- tricobalt tetrasulfide (Co₃S₄) [Fd3̄m, cubic]: MACE-MPA-0 (machine-learned potential) volume per atom 14.3 Å3/atom [observed: volume = 14.84 Å³/atom (diffraction)]
- GaIn₂ScO₆ [P6̄m2, hexagonal], at 2 GPa: HSEsol calculated band gap 3.22 eV
- Cu₂CdMgO₄ [Pm, monoclinic]: r²SCAN+rVV10 N(E) within ~0.2 eV of E_F 0.329 states/eV per atom, degree of spin polarisation around E_F -99.78 %, maximum local spin moment 0.673 μ_B
- zirconium titanate (ZrTiO₄) [I4̄m2, tetragonal], +3% uniaxial strain along [001], other dimensions held: GW (G₀W₀@PBEsol) calculated direct band gap 4.074 eV [observed: unstrained ZrTiO4 (alloy, Pbcn): band gap = 3.65 eV (diffuse reflectance at room temperature)]
- V₂ZnCoO₇ [C2, monoclinic]: PBE+U maximum local spin moment 2.670 μ_B
- PbGe₇ [P3m1, trigonal]: PET-OMAD-S (machine-learned potential) frequency of the lowest Γ-point optical mode (negative values denote imaginary frequencies) 25.87 cm-1
- hcp vanadium [P6₃/mmc, hexagonal]: PBE+SOC N(E) within ~0.2 eV of E_F 1.713 states/eV per atom
- W₂Ta [Fmmm, orthorhombic]: DFT (PBEsol) largest Ta–ligand distance in the first coordination shell 2.782 Å
- InGa2Al2Sb5 [R3m]: RPBE (remark: doubtful: the gap is so narrow that the bands may be inverted) electron effective mass 0.03 mₑ
- orthorhombic barium fluoride [Pnma, orthorhombic]: DFT (PBEsol) mass density 5.502 g cm⁻³, average nearest-neighbour interatomic distance 2.619 Å, unit-cell edge length a 6.665 Å, unit cell dimension b 4.024 Å, c 7.891 Å, mean distance d_avg of the 7 nearest atoms from the Ba site 2.660 Å [observed: density = 5.409 g/cm³ (orthorhombic)]
- CoBaSO [Cmcm, orthorhombic], spins ferromagnetic: DFT (PBE) N(E) within ~0.4 eV of E_F 0.606 states/eV per atom, degree of spin polarisation around E_F -61.72 %, maximum local spin moment 2.291 μ_B [observed: CoBaSO (orthorhombic, BaZnSO type, Cmcm): ordered moment = 2.75 μB (for Co, neutron powder diffraction)]
- Ni₃La [R3̄m, rhombohedral], -2% uniaxial strain along [1-100]: DFT (PBEsol) mean transverse strain ε_trans 0.748 %
- 3C-silicon carbide, +2% uniaxial strain along [001]: DFT (PBEsol) volume per atom 10.6 Å3/atom [observed: unstrained SiC (F-43m): volume = 10.35 Å³/atom (diffraction)]
- VTiGe₂Si₂ [F222, orthorhombic], -1.6% uniaxial strain along [100]: PET-OMAD-S (machine-learned potential) volume per atom 13.8 Å3/atom
- O2-lithium cobaltate [P6₃mc, hexagonal]: DFT (r2SCAN) (remark: doubtful: it includes the strain energy of another functional's geometry) energy per atom referenced to the R3̄m structure 20.04 meV/atom
- rock-salt YN [Fm-3m], -4.5% uniaxial strain along [110], other dimensions held: DFT (LDA) energy difference ΔE with respect to the unstrained lattice 33.87 meV/atom, uniaxial stress σ (positive in tension) -17.86 GPa
- Rh₃Ge [Pm3̄m, cubic]: DFT (PBE) heat of formation -0.20 eV per atom
- MgS₂ [R3̄m, rhombohedral]: DFT (PBEsol) unit-cell edge length a 3.931 Å, c 13.61 Å, mass density 2.418 g cm⁻³, average nearest-neighbour interatomic distance 2.252 Å, shortest Mg nearest-neighbour distance 2.579 Å, largest Mg–ligand distance in the first coordination shell 2.579 Å
- w-indium(III) nitride: DFT (r2SCAN) (remark: without LO-TO splitting) highest optical phonon frequency at Γ 571 cm-1 [observed: InN (F-43m): highest zone-centre phonon = 457 cm⁻¹ (film, Raman scattering)]
- Pb2BiAsO6 [P4/mmm]: DFT (r2SCAN) (remark: doubtful: it includes the strain energy of another functional's geometry) heat of formation -1.07 eV per atom
- PdCoFe [P3m1, trigonal]: EAM (force field) volume per atom 12.7 Å3/atom
- ScInZn₄O₇ [P6₃/mmc, hexagonal], +2% biaxial strain in the (0001) plane: CHGNet 0.3.0 (machine-learned potential) energy difference ΔE with respect to the unstrained lattice 7.604 meV/atom, mean in-plane stress σ_∥ (positive = tensile) 4.556 GPa
- ZrHfCN [R3m, rhombohedral], -2% biaxial strain in the (0001) plane: PET-OMAD-S (machine-learned potential) volume per atom 11.7 Å3/atom
- IrTiSr₂O₆ [P4/mbm, tetragonal]: DFT (PBE) heat of formation -2.38 eV per atom